DFT results

Calculations on tetragonal Mg2Hg2ZnTe5 (#119) (+1% (001) biaxial strain) with GGA-PBEsol yield a harmonic mean of the directional hole effective masses of 0.169 m₀, an energy relative to the unstrained structure of 0.773 meV/atom and an average in-plane stress (tensile positive) of 0.396 GPa.
Calculations on tetragonal Zr2RuNiBi2 (#122) with HSE06 hybrid DFT yield an elastic modulus C33 of 228.4 GPa, an elastic modulus C44 of 59.46 GPa, a νH of 0.290, a longitudinal acoustic velocity (polycrystalline average) of 4.636 km s⁻¹, a polycrystalline transverse sound velocity of 2.522 km s⁻¹ and a Debye temperature (elastic) of 304.5 K.
Calculations on AlB2-type TaB2 (#191) with GGA-PBEsol yield a B0 of 319 GPa. In experiments on it, the bulk modulus is 336.3 GPa (AlB2-type hexagonal, powder, equation of state from high-pressure X-ray diffraction).
With HSE06+D3(BJ), we obtain for orthorhombic CH4N2Te (#18) a calculated minimum direct band gap of 2.850 eV and a harmonic mean of the directional hole effective masses of 0.889 m₀.
Calculations on tetragonal Cu2CdSiS4 (#121) with DD-r²SCANH yield a calculated VBM–CBM gap of 2.3 eV. In the lab, Cu2CdSiS4 (orthorhombic, Pmn21) shows a band gap of 2.45 eV.
With PET-OMat-S (machine-learned potential), we obtain for trigonal SrFeCr2O8 (#164) (under uniaxial strain of -2% in the [11-20] direction) a volume of 15 Å3/atom.
With SCAN, we obtain for Ca5Bi2O2 (P4/mmm) a volume of 24 Å3/atom.
With GGA-PBEsol, we obtain for HfSiO4 (Cmmm) a volume of 10 Å3/atom. When HfSiO4 (I41/amd) is measured, the volume is 10.73 Å³/atom (diffraction).
Calculations on tetragonal AlSr2NbO6 (#123) (ordered, space group P4/mmm, 33% unlike pairs) with r2SCAN meta-GGA yield a length of lattice vector a of 3.932 Å, a unit-cell edge length c of 7.792 Å, a mass per unit volume of 5.392 g cm⁻³ and an average nearest-neighbour interatomic distance of 2.084 Å.
With SevenNet-0 (machine-learned potential), we obtain for orthorhombic PtAg3Cu4 (#25) (+1.5% (010) biaxial strain, out-of-plane dimension fixed) an energy relative to the unstrained structure of 4.791 meV/atom and an average in-plane stress (tensile positive) of 3.317 GPa.
With PET-OMAD-S (machine-learned potential), we obtain for monoclinic Pb2W2N5 (#12) a volume of 16 Å3/atom.
With r2SCAN meta-GGA, we obtain for rhombohedral OsNiF6 (#148) a volume of 12 Å3/atom.
Calculations on orthorhombic Mn2HfTeO8 (#65) (moments aligned ferromagnetically) with GGA-PBEsol yield a maximum atom-resolved spin moment of 2.833 μ_B.
With PET-OMat-S (machine-learned potential), we obtain for orthorhombic Pt2Ni3AgAl6 (#38) a modulus of rigidity (Hill average) of 42.28 GPa, a Young's modulus (Voigt–Reuss–Hill average) of 116.0 GPa, a νH of 0.372, a longitudinal acoustic velocity (polycrystalline average) of 4.949 km s⁻¹, a polycrystalline transverse sound velocity of 2.233 km s⁻¹ and a Debye temperature (elastic) of 313.8 K.
Calculations on cubic V6GeSi (#200) (under an applied pressure of 6 GPa) with r2SCAN meta-GGA yield a density of states within about 0.2 eV of the Fermi energy of 1.400 states/eV per atom.
With HSE06 hybrid DFT, we obtain for BaMg2Si2O7 (C2/c) a calculated VBM–CBM gap of 6.5 eV.
With HSE06 hybrid DFT, we obtain for cubic YOH (F-43m) (remark: doubtful: it includes the strain energy of another functional's geometry) an E_f of -2.5 eV atom⁻¹.
With optPBE-vdW, we obtain for ZnOsPd6 (P4/mmm) a density of states within about 0.2 eV of the Fermi energy of 1.047 states/eV per atom.
Calculations on zircon-type ScPO4 (under uniaxial strain of +1.6% in the [100] direction) with r2SCAN meta-GGA yield a volume of 11 Å3/atom. Experiment gives unstrained ScPO4 (I41/amd) a volume of 10.43 Å³/atom (diffraction).
With RS-DDH, we obtain for trigonal Sr3Al3Si2SbO14 (#150) (-0.75% (0001) biaxial strain) a calculated minimum direct band gap of 7.566 eV.
Calculations on tetragonal Ta6Mo (#139) (-3% (110) biaxial strain) with r2SCAN meta-GGA yield a length of lattice vector a of 3.275 Å, a unit-cell edge length c of 22.53 Å, a mass per unit volume of 16.27 g cm⁻³, an average nearest-neighbour interatomic distance of 2.744 Å, a smallest first-neighbour distance of molybdenum of 2.718 Å and a longest center-to-vertex distance in the Mo coordination polyhedron of 2.840 Å.
With HSE12, we obtain for monoclinic VZnCd2Pb3 (#12) (remark: not the ground state) a density of states within about 0.2 eV of the Fermi energy of 0.358 states/eV per atom, a spin polarization around the Fermi energy of -8.19 % and a maximum atom-resolved spin moment of 2.986 μ_B.
With HSE06+D3, we obtain for CO2 phase III (under uniaxial strain of -1.2% in the [100] direction) a volume of 15 Å3/atom. When unstrained CO2 (Pa-3) is measured, the volume is 14.82 Å³/atom (150 K, diffraction).
With r²SCAN+rVV10, we obtain for trigonal PbGe8C7 (#156) (remark: doubtful: the cells may differ in a second way, such as a distortion that only some of them made, so their differences needn't come from the stated change) a volume of 14 Å3/atom.
Calculations on chalcopyrite-type ZnSnSb2 ([100] axis strained by +3%, remaining dimensions unchanged) with HISS yield a calculated VBM–CBM gap of 0.7 eV. When unstrained ZnSnSb2 (chalcopyrite, I-42d) is measured, the band gap is 0.4 eV.
With SevenNet-l3i5 (machine-learned potential), we obtain for hexagonal NaGaPH (#186) a softest optical mode frequency at q = 0 (negative if unstable) of 51.37 cm⁻¹.
Calculations on hexagonal Mg2Ag3Cd3 (#187) (under uniaxial strain of -0.8% in the [1-100] direction) with GGA-PBEsol yield a volume of 18 Å3/atom.
Calculations on BaPdNiAl5 (Imm2) with DFT-LDA yield a density of states within about 0.2 eV of the Fermi energy of 0.334 states/eV per atom.
Calculations on triclinic C12H10Cl2HgN2O4 (#2) (under an applied pressure of 1 GPa) with SCAN yield a calculated minimum direct band gap of 2.411 eV.
Calculations on MgIrLi2 (F-43m) with mBEEF (remark: doubtful) yield a mean Fermi speed of 6.387 10⁵ m/s.
With PET-OMAD-S (machine-learned potential), we obtain for trigonal MgCdSe2 (#156) a relative total energy (P-6m2 phase taken as zero) of -62.70 meV/atom.
With GGA-PBEsol, we obtain for cubic PbTe2 (#205) a longitudinal acoustic velocity (polycrystalline average) of 2.382 km s⁻¹, a polycrystalline transverse sound velocity of 0.787 km s⁻¹ and a Debye temperature (elastic) of 80.03 K.